Simulation summary

Q: What does r2SCAN give for Li2ZnSnS4 (Pc)?
A: The volume is 21 Å^3/atom.

When Y3Sc2Al3O12 (Ia-3d) is measured, the volume is 11.55 Å³/atom (diffraction).
Q: What does r2SCAN give for YSAG (Y3Sc2Al3O12)?
A: The volume is 12 Å^3/atom.

Q: What does r2SCAN give for Ca6SeS5 (C2/m)?
A: The volume is 24 Å^3/atom.

Q: What does r2SCAN+rVV10 give for GaPSe2S2 (P1)?
A: The volume is 24 Å^3/atom.

Q: What does r2SCAN+rVV10 give for K2PrBr5 (Pnma)?
A: The volume is 32 Å^3/atom.

Q: What does r2SCAN give for Mn3Ni2 (P4/mmm)?
A: The volume is 13 Å^3/atom.

Q: What does r2SCAN+rVV10 give for RbNbTe2 (P-6m2)?
A: The volume is 29 Å^3/atom.

Task: estimate the r2SCAN result for Ba3CaNb2O9 (P-3m1).
Answer: volume 15 Å^3/atom

In experiments on PbMgF6 (R-3), the volume is 13.88 Å³/atom (diffraction).
Q: What does r2SCAN give for PbMgF6 (R-3)?
A: The volume is 14 Å^3/atom.

Task: estimate the r2SCAN result for CaB2C6 (Fmm2).
Answer: volume 11 Å^3/atom

In the lab, Be4Si2O7(OH)2 (Cmc21) shows a volume of 8.94 Å³/atom (diffraction).
Task: estimate the r2SCAN result for bertrandite Be4Si2O7(OH)2.
Answer: volume 9 Å^3/atom

Measurements on BaCl2·2H2O (P21/c) find a volume of 14.52 Å³/atom (diffraction).
Q: What does r2SCAN give for BaCl2·2H2O (P21/c)?
A: The volume is 14 Å^3/atom.

Task: estimate the r2SCAN result for NaBa3BiO6 (R-3c).
Answer: volume 17 Å^3/atom

Experimentally, Ba3AlHO4 (Pnma) has a volume of 17.20 Å³/atom (293 K, diffraction).
Task: estimate the r2SCAN result for Ba3AlHO4 (Pnma).
Answer: volume 17 Å^3/atom

Q: What does r2SCAN+U give for AgNiCo3O8 (C2/m)?
A: The volume is 11 Å^3/atom.

Q: What does r2SCAN+U give for TlCrF4 (C2/c)?
A: The volume is 15 Å^3/atom.

Task: estimate the r2SCAN result for Na3P3O6N3H3·H2O (C2).
Answer: volume 11 Å^3/atom

Q: What does r2SCAN give for Pd2Sc2O7 (Fd-3m)?
A: The volume is 11 Å^3/atom.

Task: estimate the r2SCAN+rVV10 result for CsLiCl2 (C2/c).
Answer: volume 29 Å^3/atom

Q: What does r2SCAN give for PrP5 (P21/m)?
A: The volume is 22 Å^3/atom.

Task: estimate the r2SCAN result for Ba2Al2O5 (Imma).
Answer: volume 14 Å^3/atom

Task: estimate the r2SCAN+rVV10 result for SrGa2Se4 (Cccm).
Answer: volume 27 Å^3/atom

Task: estimate the r2SCAN+U result for LiU3O8 (Amm2).
Answer: volume 14 Å^3/atom

Task: estimate the r2SCAN result for Mg2ZnS3 (Cc).
Answer: volume 22 Å^3/atom